Computed values

Experimentally, FePt (P4/mmm) at ambient pressure has a net moment of 1.7 μB/atom. We ran DFT-LDA on L10 iron platinum (at a pressure of 1.5 GPa) and found that its net spin moment is 1.54 μ_B/atom.
We ran DFT (PBE) on Fe2 Ge4 Ho3 Rh2 (Immm) (remark: 4f levels left out) and found that its calculated gap between occupied and unoccupied bands at the sampled k-points (may overestimate the band gap, reported as 0 below 0.1 eV) is 0.00 eV.
We ran DFT (PBEsol) on Co8 Ta3 Ti1 (P-4m2) (under biaxial strain of -3% in the (001) plane) and found that its atomic volume is 11.7 Å³ per atom.
When Mn3CoPdNi (P4mm) is calculated with DFT (PBE), the atomic volume is 13.2 Å³ per atom.
We ran PET-OMat-S (machine-learned potential) on TiMnB (Fmmm) and found that its lowest zone-center optical phonon frequency (negative if imaginary) is -263.4 cm⁻¹.
We ran HSE06@PBE on ordered Sn0.5Si0.5O2 (Pmn21) and found that its calculated bandgap is 3.89 eV.
When Ge1 O2 Pd1 (P4/mmm) is calculated with DFT (PBEsol), the lowest zone-center optical phonon frequency (negative if imaginary) is -300.1 cm⁻¹.
When Au3 Cu3 In1 Sn5 (P3m1) is calculated with r2SCAN meta-GGA, the atomic volume is 20.7 Å³ per atom.
When CoNi2Si6 (Immm) (+1.5% biaxial strain in the (001) plane) is calculated with GFN1-xTB (tight binding), the atomic volume is 14.6 Å³ per atom.
When ScTaO4 (scandium tantalate) (P-4m2) (at a pressure of 5 GPa) is calculated with DFT (PBE) (remark: doubtful), the m_e* is 0.66 mₑ.
When Al2 Ga1 In1 P4 (P3m1) is calculated with DFT (PBEsol), the lowest zone-center optical phonon frequency (negative if imaginary) is 53.38 cm⁻¹.
Experimentally, SiO2 (P42/mnm) has a volume of 7.75 Å³/atom (diffraction). When stishovite (silicon dioxide) (P42/mnm) is calculated with WC, the atomic volume is 7.9 Å³ per atom.
In the lab, CuGaO2 (R-3m) shows a band gap of 2.55 eV (powder, optical absorption). When delafossite CuGaO2 (R-3m) is calculated with DFT (PBEsol), the calculated bandgap is 0.93 eV.
When As1 Ga4 N3 (P3m1) is calculated with optB88-vdW, the average DOS within approximately ±0.2 eV of the Fermi level is 0.121 states/eV per atom.
We ran DFT (PBE) on Pd1 Pt1 Si2 (Pmc21) (+1.5% shear deformation between [010] and [100]) and found that its average nearest-neighbor distance is 2.446 angstrom, its minimum first-shell coordination distance d_min of Si is 2.428 angstrom and its maximum distance from Si to its first-shell neighbors is 2.874 angstrom.
We ran DFT (PBE) on K6ZnS4 (P63mc) (-1.5% uniaxial strain along [11-20]) (remark: doubtful) and found that its hole effective mass (harmonic mean over directions) is 1.436 mₑ.
When MnP-type iron arsenide (Pnma) ((010) plane strained biaxially by +2.4%, remaining dimensions unchanged) is calculated with DFT-LDA (remark: doubtful), the average DOS within approximately ±0.2 eV of the Fermi level is 0.408 states/eV per atom.
When Na3 Nb2 O9 Ta1 (Amm2) is calculated with r2SCAN meta-GGA, the heat of formation is -2.72 eV/atom.
When La2 Mn1 O6 Sn1 (Fm-3m) (at a pressure of 10 GPa) is calculated with HSE06 hybrid DFT, the net spin moment is 0.50 μ_B/atom.
When S1 Se2 Sn3 (P-3m1) (at a pressure of 3 GPa) is calculated with vdW-DF-C09 (remark: without LO-TO splitting), the highest optical phonon frequency at Γ is 214 cm⁻¹.
When a free-standing 2D crystal of Hf4 S1 Se1 Te6 is calculated with PBE+D3(BJ), the workfunction is 4.73 eV.
We ran DFT (PBEsol) on ordered W0.6Mo0.4N (Cm) (under biaxial strain of +1% in the (100) plane) and found that its atomic volume is 10.1 Å³ per atom.
When Cu1 In3 (C2/m) is calculated with DFT (PBEsol), the a is 5.818 angstrom, the lattice parameter b is 3.392 angstrom, the cell parameter along the c axis is 8.856 angstrom, the density is 7.944 g/cm^3, the average nearest-neighbor distance is 2.793 angstrom and the β angle of the conventional unit cell is 102.6 degrees.
We ran PET-OMAD-S (machine-learned potential) on TiGe (P63/mmc) (started as P63/mmc) and found that its heat of formation is -0.12 eV/atom.